Simulation summary

compound, space group, system, theory, remark, calculated band gap [eV], observed
Li₂ZnGe, F-43m, geometry optimized with r2SCAN, B3LYP, -, 0.89, -
AlSb, -, -, HSE06+D3, -, 1.71, band gap = 1.6 eV (300 K)
CoF2, P42/mnm, -, DFT (r2SCAN), -, 1.76, -
Cs2Hg3I8, Cm, -, BEEF-vdW, -, 1.74, -
monoclinic CrCl₃, -, structure optimized with r2SCAN+rVV10+U, G₀W₀@r2SCAN with spin-orbit coupling, -, 4.11, "optical gap = 3.1 eV (monoclinic layered, optical transmission)"
β-Ga₂O₃, -, -, HSE06+D3, -, 4.34, "band gap = 4.7 eV (β, approximate)"
rock-salt NaF, Fm-3m, -, PBE0, -, 9.24, band gap = 11.5 eV (approximate value)
MgFe2O4, Imma, on the r2SCAN+U structure, LAK, -, 1.19, -
Sn2P2S6, Pc, -, hybrid DFT (HSE06), it relaxed far from the starting structure, 2.93, -
CdCl₂, R-3m, using the r2SCAN-rVV10 relaxed structure, hybrid DFT (HSE06), -, 4.92, "band gap = 6.4 eV (single crystal, near-normal-incidence reflectance)"
2-MnP₄, -, -, MS2, -, 0.90, "MnP4 (monoclinic 8-layer (8L), C2/c): band gap = 0.28 eV (single crystal, thermal gap, twice the resistivity activation energy, resistivity vs temperature)"
hexagonal LuMnO₃, P6₃cm, -, vdW-DF3-opt2, -, 0.57, "band gap = 1.1 eV (single crystal, onset of optical conductivity)"